Within r²SCAN, AgTaO3 [Pnma] is found to have a formation energy per atom of -2.23 eV/atom.
Ba2Ag9Al8 [R-3m] was studied in r²SCAN, where its net magnetization equals 0.00 μB/atom.
Li7Ti2Ag6 [I4/mmm] was studied in r²SCAN, where its net magnetization equals 0.00 μB/atom.
Fe6OF11 [Amm2] was studied in r2SCAN+U, where its atomic volume equals 12.0 Å³ per atom.
Ba2GdMoO6 [I4/m] was studied in r²SCAN, where its atomic volume equals 15.1 Å³ per atom.
Ba4Mo9S22 [P-1] was studied in r2SCAN+rVV10, where its atomic volume equals 21.3 Å³ per atom.
Within r2SCAN+rVV10, Mn2F7 [P-1] is found to have a ρ_calc of 3.84 g/cc, a ΔE vs. competing phases of -8 meV/atom and a cohesive energy per atom of 4.18 eV/atom.
Within r2SCAN+rVV10, CsCuF3 [P4/mbm] is found to have a formation energy per atom of -2.40 eV/atom.
Within r2SCAN+rVV10, Li3GdF6 [P21/m] is found to have a formation energy per atom of -3.63 eV/atom.
Within r²SCAN, CsZnNiF6 [Imma] is found to have a ρ_calc of 4.62 g/cc, a ΔE vs. competing phases of 6 meV/atom and a cohesive energy per atom of 3.84 eV/atom.
Within r2SCAN+U, MnRhSbO6 [P42nm] is found to have a ρ_calc of 6.59 g/cc and a ΔE vs. competing phases of 31 meV/atom.
Within r²SCAN, LuHfAs2 [P-4m2] is found to have a bulk modulus K of 71 GPa.
KPt4P [C2/m] was studied in r²SCAN, where its ρ_calc equals 11.59 g/cc, its ΔE vs. competing phases equals 35 meV/atom, its cohesive energy per atom equals 4.84 eV/atom and its total DOS at the Fermi energy equals 0.42 per eV per atom.
Within r²SCAN, FeOsCl8 [C2/c] is found to have a formation energy per atom of -0.81 eV/atom.
Within r2SCANh, LaLuSe3 [Cmcm] is found to have a formation energy per atom of -2.30 eV/atom.
MgNi2TeO6 [R3] was studied in r2SCAN+U, where its highest magnetic moment on any atom equals 1.69 Bohr magnetons, its μ_0M_s equals 0.00 T and its energy of the lowest non-ferromagnetic order relative to the ferromagnetic state equals -13 meV per magnetic atom.
Fe2CoIr [P4/mmm] was studied in r2SCAN+rVV10, where its atomic volume equals 12.4 Å³ per atom.
Within rev-vdW-DF2, LiIO4 [P2/c] is found to have an atomic volume of 11.3 Å³ per atom. Experimentally, LiIO4 (P21/c) has a volume of 14.40 Å³/atom (diffraction).
LiNbN2 [R-3m] was studied in r²SCAN, where its formation energy per atom equals -1.10 eV/atom.
Sn2Mo3F13 [P-1] was studied in PBE, where its atomic volume equals 18.4 Å³ per atom.
IrTeI [P42/mmc] was studied in r2SCAN+rVV10, where its atomic volume equals 28.7 Å³ per atom.
Within r2SCAN+D4, TeS7Cl2 [Cm] is found to have a formation energy per atom of -0.17 eV/atom.
Within r²SCAN, CeRuTl [P4/nmm] is found to have a ρ_calc of 10.51 g/cc, a cohesive energy per atom of 4.53 eV/atom and a total DOS at the Fermi energy of 0.53 per eV per atom.
Within HSE06, Bi2SiO4Cl2 [C2/c] is found to have a calculated energy gap of 3.94 eV.